| formula | space group | case | observed | method | remark | work function [eV] |
|---|---|---|---|---|---|---|
| CrRh2 | - | (001) film, thickness ≈ 11 Å, W substituted for the outermost Cr | - | r²SCAN | - | 5.04 |
| MnCo4Ga5(110) slab | P4/mmm | 7.9 Å thick | - | HSE06 | doubtful | 4.30 |
| Pd4Au3 | Immm | (001) surface, 9.9 Å film | - | GGA-PBEsol | - | 4.87 |
| Ir2Pt(001) slab | Cmcm | 9.6 Å thick | - | HSE12s | - | 5.76 |
| Ti4TaAl5(110) slab | P2/m | 10.3 Å thick | - | r2SCAN+SOC | - | 3.79 |
| Zr2MoCu(110) slab | P4/mmm | 4.7 Å thick | - | LDA | - | 3.75 |
| TiMo3 | Cmmm | (010) surface, 6.7 Å film | - | TASK | - | 4.33 |
| Sc2InN(001) slab | Cmcm | 11.2 Å thick | - | BLYP | - | 3.05 |
| HfB2 | - | (10-11) film, about 15 Å thick, with V for the outermost Hf | - | r²SCAN | - | 4.82 |
| Ba2Pt6AlP(11-20) slab | R-3m | 13.1 Å thick | - | r²SCAN | - | 4.29 |
| CaScB4 | P6/mmm | (11-20) surface, 4.8 Å film | - | GGA-PBEsol | - | 3.34 |
| EuCd2Sb2(0001) slab | P-3m1 | 22.3 Å thick | - | GGA-PBEsol | - | 3.79 |
| FeSi2 | P4/mmm | (110) surface, 5.7 Å film | FeSi2 (Cmce): work function 4.7 eV (film, ultraviolet photoelectron spectroscopy) | HISS | - | 4.90 |
| Ta3NbP4(100) slab | Imm2 | 6.6 Å thick | - | LDA | - | 4.46 |
| RbO8 | C2/m | (100) surface, 14.0 Å film | - | HSE06 | - | 5.09 |
| orthorhombic NiGe(010) slab | - | 6.9 Å thick | - | r²SCAN | - | 4.64 |